Simulation summary

Crystal & Symmetry & Theory & Average volume per atom [Å³ per atom] & experimental value \\
\hline
Ba$_{3}$Li$_{2}$ZnCd$_{3}$Ga$_{6}$ & C2 & PET-OMAD-S (machine-learned potential) & 23.3 & - \\
RuCo$_{2}$Al & Fm$\bar{3}$m & PET-OMat-S (machine-learned potential) & 12.5 & - \\
Sr$_{2}$Ni$_{2}$Sb$_{2}$N & P$\bar{1}$ & DFT (PBEsol) & 20.9 & - \\
In2Ga6Se7S & Cm & r2SCAN+D3(BJ) & 25.6 & - \\
InAl$_{2}$Ga$_{3}$Te$_{3}$Se$_{3}$ & Cm & r2SCAN+D3(BJ) & 28.8 & - \\
Mg$_{2}$Ir$_{3}$Zn$_{6}$ & C2/m & r2SCAN+SOC & 14.2 & - \\
La4Ir3RhAu2 & Cm & DFT (r2SCAN) & 23.5 & - \\
PdAuSb$_{2}$ & P$\bar{3}$m1 & r2SCAN+SOC & 22.1 & - \\
CaAu$_{2}$SiSe$_{4}$ & I222 & SOGGA & 24.1 & - \\
Cd$_{5}$HgS$_{3}$Se$_{3}$ & Cm & Stillinger-Weber (force field) & 26.3 & - \\
Hf2Ni & I4/mcm & DFT (r2SCAN) & 17.7 & volume = 17.95 Å³/atom (diffraction) \\
Ga$_{6}$PSb$_{3}$As$_{2}$ & C2 & DFT (PBEsol) & 25.0 & - \\